Simulation summary

With GFN1-xTB (tight binding), we obtain for ordered CuI0.25Cl0.75 [P-43m, #215] a computed band gap of 1.82 eV.

Measurements on LiPd2Ge (Fm-3m) find a band gap of 0 eV (a metal, no gap). Calculations on Heusler LiPd2Ge [Fm-3m, #225] with optB88-vdW yield a computed band gap of 0.00 eV.

Calculations on TaTiC [P3m1] with DFT (PBE) yield a computed band gap of 0.00 eV.

Calculations on Al1 As3 B1 Ga1 [P3m1, #156] with DFT-LDA yield a computed band gap of 0.42 eV.